L12 Rh3Ti, +3.6% (110) biaxial strain by PBEsol => volume 14.5 Å³ per atom [lab value: unstrained Rh3Ti (Pm-3m): volume = 13.96 Å³/atom (diffraction)]
Cr4Se8Sr (space group R-3m), AFM, alternating (10-10) planes by r²SCAN => volume 25.1 Å³ per atom
Ba4Hf3O10 (space group I4/mmm), uniaxially strained by -1% along [001] by r²SCAN => volume 15.2 Å³ per atom
Al2MoO6 (space group P-31m) by LDA => volume 9.1 Å³ per atom
NbNiSi3 (space group Cmmm) by PBEsol => volume 14.1 Å³ per atom
MgS2Se2Zn3 (space group R3m) by r²SCAN => volume 21.9 Å³ per atom
Au4Ti (space group I4/m), -2% (001) biaxial strain by r2SCAN+rVV10+SOC => volume 16.4 Å³ per atom
LaRb2SSbTe3 (space group Pm) by r2SCAN+D3(BJ)+SOC => volume 36.8 Å³ per atom